Q: What does LC-ωPBE give for Se (elemental selenium) (C2/m) (pressure: 1 GPa)?
A: The computed minimum direct energy gap is 5.219 eV.
In experiments on Se (P3221) at ambient pressure, the smallest direct gap is 1.95 eV (at an unstated temperature).

Task: estimate the HSEsol result for SiO2 (Pna21).
Answer: computed minimum direct energy gap 7.568 eV
When SiO2 (P42/mnm) is measured, the optical gap is 8.75 eV (single crystal, 290 K, optical absorption threshold).

Q: What does DD-r2SCANH give for CdZn3S4 (Amm2) (fixed MgZn3S4 cell)?
A: The computed minimum direct energy gap is 3.515 eV.
Experimentally, Cd0.25Zn0.75S (alloy, P63mc) has a band gap of 3.2 eV (film, optical absorption).

Q: What does HISS+SOC give for RaSrBiAsO6 (R3) (on the lattice of BaSrBiAsO6)?
A: The computed minimum direct energy gap is 4.169 eV.